DFT results

When H₂* dissociation to 2 H* on Rh(211) pre-covered with 15.0 H atoms/nm² (A = 1.07 nm²) is calculated with optB88-vdW//rev-vdW-DF2 (remark: the same calculation in rev-vdW-DF2 missed its lab check on clean surfaces' barriers; getting through the layer probably has a higher barrier), the Ea of the reverse step, with the products adsorbed apart as the reference is 0.66 eV and the transition-state energy relative to the gas-phase reactant is 0.08 eV.
When CCO(ads) → CO(ads) + C(ads) on Ru(10-11) is calculated with harmonic transition-state theory on r2SCAN+rVV10//rev-vdW-DF2 (remark: the same calculation in rev-vdW-DF2 missed its lab check on barriers), the lg(k_fwd/s⁻¹) at 200 °C is 8.6, the lg(k_fwd/s⁻¹) at 300 °C is 9.3, the lg(k_fwd/s⁻¹) at 400 °C is 9.8 and the log10 of the reverse rate constant in s⁻¹ at 300 °C, per site at unit coverages is -0.9.
We ran r²SCAN on a Si dangling bond (backed by three Si, a model of the Pb1 centre) near the interface of SiO₂:N on Si(001) (located in Si, interface 2 at a distance of 0.6 Å) (remark: one site in one model; the same calculation in HSE06 failed its lab check) and found that its defect level (0/-1) above EV of silicon is 0.63 eV.
We ran HSE on Sn substituting for Al (Sn_{Al}) in alpha-Al₂O₃ (q = -1) and found that its Sn-O bond length (3 nearest O atoms) is 2.14 Å, its Sn–O bond-stretching stiffness for each of the 3 O atoms closest to Sn is 7.4 eV/Å², its 4th to 6th shortest Sn–O interatomic distance is 2.39 Å and its Sn–O stretching force constant for the 4th to 6th nearest O atoms is 1.1 eV/Å².
When amorphous 4:2:3 indium-gallium-zinc oxide (defects: none) is calculated with HSE06 ΔSCF on r2SCAN geometries (remark: such values missed their lab check; a learned potential made the glass), the change in the mean binding-energy difference O 1s less In 3d (relative to crystalline In2O3, highest of 6 quenched samples) is 0.14 eV, the between-sample variability (1 s.d.) of the shift in the mean O 1s binding energy referenced to In 3d, for 6 quenched samples is 0.06 eV, the change in the mean binding-energy difference O 1s less Zn 2p (relative to crystalline ZnO, mean over 6 quenched samples) is -0.28 eV, the change in the mean binding-energy difference O 1s less Zn 2p (relative to crystalline ZnO, lowest of 6 quenched samples) is -0.37 eV, the change in the mean binding-energy difference O 1s less Zn 2p (relative to crystalline ZnO, highest of 6 quenched samples) is -0.17 eV and the between-sample variability (1 s.d.) of the shift in the mean O 1s binding energy referenced to Zn 2p, for 6 quenched samples is 0.08 eV.
When the reaction [In(H₂O)₆]³⁺ + C₃H₃N₂⁻ ⇌ [In(C₃H₄N₂)(OH)(H₂O)₄]²⁺ + H₂O in aqueous solution (ligand, in any protonation state: imidazole) is calculated with PBE0-D3(BJ)/SMD//B3LYP-D4 with 12 explicit outer waters (remark: the same calculation in ωB97M-V/SMD missed its lab check; the method's mean absolute error on like measurements is 2.2 log units), the log10 of the complex formation constant at 25 °C is 15.7.
When a Zn atom (bonded to 5 O; to 4 O without the defect; 2.40 Å from the defect) at interstitial H (charge -1; as a hydroxyl; nearest metals Zn at 2.4 Å, Zn at 2.5 Å, In at 2.7 Å, In at 2.8 Å and Ga at 3.2 Å) in amorphous phase of InGaZnO₄ (270 K/ps quench) is calculated with r²SCAN (remark: not checked against measurements; a learned potential made the glass; metals trap two of the electrons, and in HSE06 such forms are almost never as stable as charge +1; without the cell's charged background, about 0.2 eV higher per unit of positive charge; with the core hole its sign may differ), the Zn 1s XPS binding energy shift (initial-state approximation) referenced to the mean of all Zn sites in the defect-free film is -0.38 eV and the ΔEB(Zn 1s, initial state) with respect to the same site in the defect-free cell is -0.36 eV.
When H_O in a-InZnO (In:Zn = 5:1) (charge: +1, H–In bonds: 1.83 Å and 2.31 Å, nearest O to H: 2.67 Å) is calculated with r²SCAN (remark: a learned potential made the glass; this method's wavenumbers just missed their lab check), the top harmonic frequency among the H vibrations is 1404 cm⁻¹ and the Bader charge of H is -0.45 e.
When the reaction [C5H7O2]* + Mo(cht)(CO)3 → [C5H7O2]Mo(cht)(CO)2* + CO (Mo(cht)(CO)3 = tricarbonyl(cycloheptatriene)molybdenum) at a full inhibitor layer of acetylacetone (enol) (bound by Hacac → C5H7O2* + ½ H2; 2.7 per nm²) on bare (110) face of tungsten (supercell area of 1.48 nm²) is calculated with optB88-vdW//r2SCAN+rVV10 (remark: not checked against measurements; a spectator ligand has slipped on or left its metal), the adsorbed-product state energy with respect to the isolated reactants is 0.88 eV.
We ran transition-state theory on r2SCAN+rVV10 on the reaction [C5H4N]* + Ru(chd)(CO)3 → [C5H4N]Ru(chd)(CO)2* + CO (Ru(chd)(CO)3 = tricarbonyl(1,3-cyclohexadiene)ruthenium) at a full inhibitor layer of pyridine (bound by pyridine → C5H4N* + ½ H2; 4.5 per nm²) on pristine (100) surface of TiN (1.78 nm² periodic slab, gas held at 10 Pa) (remark: not checked against measurements; from a constrained structure, not a true saddle; its electronic state is in doubt; with estimated vibrations) and found that its log10(A / s⁻¹) for the reaction from the adsorbed state at 250 °C is 11.3 and its log10 of the surface reaction rate constant relative to the adsorbed state, k in s⁻¹, T = 250 °C is -50.8.
We ran ωB97M-V//ωB97X-D3(BJ) on the gas-phase dissociation GeHI → GeH + I (remark: not checked against measurements) and found that its dissociation energy at 0 K is 2.70 eV.
We ran RPBE//rev-vdW-DF2 on the net reaction TaBr₅(gas) + 5 Al(CH₃)₃(gas) → Ta(solid) + 5 Al(CH₃)₂Br(gas) + 5 CH₃(gas) (remark: this method missed its lab check, putting depositions too far uphill) and found that its ΔE_rxn (electronic) is 6.29 eV, its Gibbs reaction energy at 200 °C, all gases at 1 bar each is 3.04 eV, its Gibbs reaction energy at 300 °C, all gases at 1 bar each is 2.45 eV and its Gibbs reaction energy at 400 °C, all gases at 1 bar each is 1.86 eV.
We ran detailed balance with unit sticking on rev-vdW-DF2 on CH₂NH on β-Mo₂N(001) with both Mo and N atoms in the terminating layer (remark: this method missed its lab check on binding energies) and found that its log10 of the desorption rate constant in s⁻¹ at 200 °C is -8.9, its log10 of the desorption rate constant in s⁻¹ at 300 °C is -4.2 and its log10 of the desorption rate constant in s⁻¹ at 400 °C is -1.0.
When free-standing 2H-MoTe₂ monolayer with an Li interstitial inside the layer is calculated with HSE (remark: the same atoms are lower as another defect; such values missed their lab check), the ε(-/0) − Ev is 1.27 eV, the Ec − ε(-/0) is 0.30 eV and the CTL (0/-1) w.r.t. vacuum is -3.94 eV.
When the gas-phase reaction Hf(N(CH3)2)3Cp + cyclo[NHSiH2NHSiH2] → Hf(cyclo[NSiH2NHSiH2])(N(CH3)2)2Cp + HN(CH3)2 (second reactant: a molecular model of a silazane ring of two Si; surface modeled: silicon nitride) is calculated with ωB97X-D3(BJ) (remark: a structure keeps a stray imaginary mode), the reaction entropy change ΔS at 298 K and a pressure of 1 bar is -5.0 J/(mol K) and the ZPE contribution to the enthalpy of reaction is 5.3 kJ mol⁻¹.
When a vacancy–O defect pair (V_{Si}–O_{C}) in 4H-SiC (4H polytype, charge 0, spin 1, on the hexagonal site of C and the quasi-cubic site of Si, about Cs symmetry, nucleus: Si with 4 C at 1.84 to 1.90 Å, 1.84 Å from the atom with the most spin, mean of 2 alike) is calculated with HSE (remark: the isotropic part lacks core polarization), the isotropic part of the ²⁹Si hyperfine tensor is 12.0 MHz and the anisotropic HF interaction constant b for ²⁹Si (defined by A∥ = a + 2b) is -0.77 MHz.
When the (210) surface plane of cubic NiAl intermetallic (Pm-3m, no. 221) (outer planes as cut: Al/Ni/Al/Ni at depths of 0.0/0.6/1.3/1.9 Å) is calculated with rev-vdW-DF2 (remark: not checked against measurements), the vacuum work function is 4.47 eV. As measured, NiAl (CsCl structure (B2), Pm-3m) has a work function of 4.81 eV ((110) face, photoemission low-energy cutoff).
We ran ωB97M-V//ωB97X-D3(BJ) on gaseous Sn(OAc)⁻ (triplet, rearranged, anion of: (acetato)tin) (remark: the singlet is spin-contaminated, so the true gap is probably about twice this) and found that its singlet–triplet electronic energy gap (ES − ET) is 0.18 eV.
When one CO molecule in Si₄O₅N₂ (amorphous) (deepest energy well in a single cell, centered 2.69 Å from the closest atom of the undisturbed matrix, with a closest contact of 2.78 Å between C and O) is calculated with PBE0-D3(BJ) on r2SCAN+rVV10 geometries (remark: not checked against measurements; a learned potential made the glass; for the intact gas, which may also react with the glass), the incorporation energy E_inc (free-gas reference, negative means bound) is -0.14 eV.
We ran PBE0-D3(BJ)//ωB97X-D3(BJ) on gaseous Ir(NH2)2 (name: diamidoiridium) (remark: not checked against measurements) and found that its VIE is 8.01 eV, its vertical electron affinity is 0.98 eV, its adiabatic EA is 1.07 eV and its vertical photodetachment energy of the anion is 1.03 eV.
We ran r²SCAN on diamond (Fd-3m) with N on 1.56% of the C sites (2.8×10²¹ cm⁻³) (periodic array of neutral dopants, at the undoped r2SCAN lattice, site symmetry 3m, no spin-orbit coupling) (remark: not checked against measurements) and found that its dopant-induced shift of the lowest split conduction-band-edge level in the minority spin channel is -0.395 eV, its spectral weight w of the lowest-lying sublevel of the minority-spin conduction-band edge is 33 %, its doping-induced energy shift of the second-lowest CBM sublevel, minority spin is -0.088 eV, its spectral weight of the second-lowest-energy component of the split conduction band minimum in the minority-spin channel is 48 %, its shift on doping of the third-lowest level into which the conduction band edge splits (minority spin) is 0.530 eV and its spectral weight of the third-lowest level into which the conduction band edge splits (minority spin) is 13 %.
When polar orthorhombic (Pca21) HfO2 with Ca on 3.12% of the cation sites and compensating vacancies on 1.56% of the O sites ((001) film at 0% biaxial strain, one quasi-random Hf31CaO63 cell, single domain, axis 1 the long one and 3 along the polarization as counted from fluorite) is calculated with DFT-LDA (remark: not checked against measurements), the piezoelectric strain coefficient d33,f of a clamped thin film, normal to the film plane is -3.44 pm/V.
When pseudomorphic Al/Nb(100) is calculated with RPBE (remark: the same calculation in r2SCAN+rVV10 missed its lab check on wetting), the formation energy per atom of monolayer 1 relative to the unstrained bulk metal (negative = wetting) is -1.12 eV, the per-atom energy of added monolayer 2 with the unstrained bulk metal as zero is 0.22 eV, the per-atom energy of added monolayer 3 with the unstrained bulk metal as zero is -0.11 eV, the Δγ = (EML/sub − E_sub − N E_bulk)/A is -1.61 J m-2, the first-layer binding energy per atom with respect to isolated gas-phase atoms (positive if bound) is 4.27 eV and the energy cost per atom of placing the first monolayer in the second layer, with the substrate's top layer above it is 1.08 eV.
We ran r2SCAN + Landauer transport on interstitial S at the asymmetric 52.2° grain boundary (3 -4 0)/(2 -11 10) (Σ75) in fcc Cu (site ranked 33 of 62 from the most stable by a learned potential, 1.04 solute atoms per nm²) (remark: this method missed its lab check on pure metals' clean boundaries; the solute changed the boundary's structure) and found that its added area-specific resistance vs. the undoped boundary is 0.109 fΩ m², its specific resistance (resistance × area) is 0.305 fΩ m², its mean electron reflection probability is 26.3 % and its specific Landauer conductance (per unit area) is 0.8613 ×10¹⁵ S/m².